Computed values

In5P3As2 in #8 (uniaxial strain ∥ [010]: -1.2%) was studied in r²SCAN, where its volume equals 26.7 Å^3/atom.
Experiment gives CeO2 (Fm-3m) a volume of 13.19 Å³/atom (295 K, diffraction). fluorite cerium(IV) oxide was studied in SevenNet-0 (machine-learned potential), where its volume equals 13.6 Å^3/atom.
LiLu4GaS8 in #216 was studied in optB88-vdW, where its volume equals 23.1 Å^3/atom.
As measured, RbAu (Pm-3m) has a volume of 34.64 Å³/atom (diffraction). RbAu (rubidium auride) in #221 was studied in PET-OMAD-S (machine-learned potential), where its volume equals 32.8 Å^3/atom.
Within CHGNet 0.3.0 (machine-learned potential), Li2HfWO6 in #5 (uniaxial strain ∥ [001]: +1.6%) is found to have a volume of 12.9 Å^3/atom.
CdHgS2 in C2 was studied in PBE, where its volume equals 23.9 Å^3/atom.
Within GFN1-xTB (tight binding), GaAl6NAs6 in #44 is found to have a volume of 20.1 Å^3/atom.
Bi4O4Cl3Br in Amm2 (-3% biaxial strain in the (001) plane) was studied in SevenNet-0+D3(BJ) (machine-learned potential), where its volume equals 18.9 Å^3/atom.
Within PBEsol, Mn3Pd in #221 (remark: not the ground state) is found to have a volume of 11.4 Å^3/atom.
Within PBEsol, Ga2AlP3 in #36 (56% unlike-species pairs, Cmc21 ordering) is found to have a volume of 20.2 Å^3/atom.
In experiments on unstrained TaNO (C2/m), the volume is 13.51 Å³/atom (diffraction). TaNO in #12 (uniaxial strain ∥ [001]: -1.6%) was studied in MACE-MPA-0 (machine-learned potential), where its volume equals 13.8 Å^3/atom.
Within rev-vdW-DF2+U, KPrH2 in P-3m1 (at 1.5 GPa) is found to have a volume of 17.9 Å^3/atom.
InBAs2 in #115 (biaxial ε∥ = +3%, (001) plane) was studied in r²SCAN, where its volume equals 21.1 Å^3/atom.
Ba4CrTaO8 in Cmmm was studied in PBE+U, where its volume equals 15.9 Å^3/atom.
When Pt3Ag (Pm-3m) is measured, the volume is 14.83 Å³/atom (diffraction). Within PBEsol, L12 Pt3Ag in #221 is found to have a volume of 15.3 Å^3/atom.
InNO4 in P3221 was studied in SevenNet-0 (machine-learned potential), where its volume equals 11.1 Å^3/atom.